Simulation summary

- LuYSi2O7 [C2, No. 5], -1.6% [001] uniaxial strain: r2SCAN meta-GGA volume 13 Å^3/atom
- ruthenium palladium nickel silicide (RuPd2NiSi4) [Pm, No. 6]: DFT (PBEsol) shortest center-to-vertex distance in the Ni coordination polyhedron 2.323 Å, distance from Ni to its farthest first-shell neighbor 2.426 Å
- Al2AsP [P-4m2]: DFT-LDA calculated lowest direct bandgap 1.319 eV
- TeMoSe6 [Pmm2, No. 25]: DFT (PBE) lowest optical phonon frequency at Γ (imaginary shown as negative) -109.0 cm⁻¹
- NbTi5C3N3 [P3m1, No. 156], -2% [1-100] uniaxial strain: DFT (PBE) ⟨ε⊥⟩ 0.455 %
- ReMoSe3S, ultrathin sheet, uniaxially strained by +1.2% along a shortest lattice vector: DFT-LDA electronic DOS in a window of about ±0.2 eV centered on the Fermi energy 0.505 states/eV per atom
- Te2SeO9 [P-3m1], at 16 GPa: SCAN (remark: doubtful) electronic DOS in a window of about ±0.4 eV centered on the Fermi energy 0.200 states/eV per atom
- WC-type NbN [P-6m2]: DFT (PBE) volume 11 Å^3/atom; vs experimental value: volume = 10.44 Å³/atom (diffraction)
- Te2Ta2S9 [Fdd2, No. 43]: r2SCAN meta-GGA average electron effective mass 1.28 m0
- TiSeTe, sheet: DFT-LDA (remark: doubtful) work function Φ 5.2 eV
- CdZnSSe [R3m]: DFT (PBE) E_form -0.7 eV/atom
- manganese cobalt silicide (Mn3Co3Si2) [P-4m2, No. 115]: DFT (PBEsol) volumetric mass density 7.648 g/cm3, nearest-neighbor distance averaged over all atoms 2.440 Å, length of lattice vector a 3.450 Å, lattice parameter c 7.256 Å, mean distance d_avg of the 12 nearest atoms from the Si site 2.482 Å
- MgZnSe2 [P3m1]: DFT (PBEsol) volume 24 Å^3/atom
- Al4B4N5As3 [P3m1, No. 156]: WC volume 11 Å^3/atom
- Li4TeSeO8 [Amm2], -1.5% biaxial strain in the (001) plane: HSE06@PBE calculated lowest direct bandgap 4.376 eV
- V2SrP4O14 [P-1, No. 2]: r2SCAN meta-GGA net magnetization 0.2 μB/atom
- GaInSeTe [P3m1, No. 156]: PET-OMat-S (machine-learned potential) (remark: doubtful: it includes the strain energy of another functional's geometry) E_form -0.4 eV/atom
- titanium molybdenum germanide (TiMo3Ge8) [Pm, No. 6], under uniaxial strain of -3% in the [100] direction, other dimensions fixed: DFT (PBEsol) electronic DOS in a window of about ±0.4 eV centered on the Fermi energy 0.363 states/eV per atom, strain energy per atom 13.19 meV per atom, tension-positive uniaxial stress -9.132 GPa
- cadmium lead silicide (CdPbSi) [P63/mmc, No. 194]: PET-MAD-S 1.6 (machine-learned potential) elastic stiffness coefficient c11 23.16 GPa, elastic stiffness coefficient c12 102.1 GPa, elastic stiffness coefficient c13 35.52 GPa, elastic stiffness coefficient c33 84.10 GPa, elastic stiffness coefficient c44 1.60 GPa
- titanium tantalum carbide (TiTaC2) [P4/mmm, No. 123]: DFT (PBE) electronic DOS in a window of about ±0.2 eV centered on the Fermi energy 0.302 states/eV per atom, mean magnitude of the group velocity on the Fermi surface 6.785 10⁵ m/s
- Sb2MnFeO6 [R3, No. 146]: PET-OMat-S (machine-learned potential) volume 14 Å^3/atom
- Ge2Si [C2/m, No. 12], under 4 GPa: DFT (PBE) length of lattice vector a 13.04 Å, b-axis length 3.940 Å, lattice parameter c 5.563 Å, volumetric mass density 4.451 g/cm3, nearest-neighbor distance averaged over all atoms 2.373 Å, shortest center-to-vertex distance in the Si coordination polyhedron 2.330 Å
- Li2RhAl intermetallic [F-43m, No. 216], under uniaxial strain of +3.6% in the [110] direction, other dimensions fixed: r2SCAN meta-GGA calculated E_gap 0.0 eV
- Cd2HgTe3 [C222], +1% biaxial strain in the (001) plane: PET-OMAD-S (machine-learned potential) strain energy per atom 0.675 meV per atom, mean in-plane stress σ∥ (positive = tensile) 0.324 GPa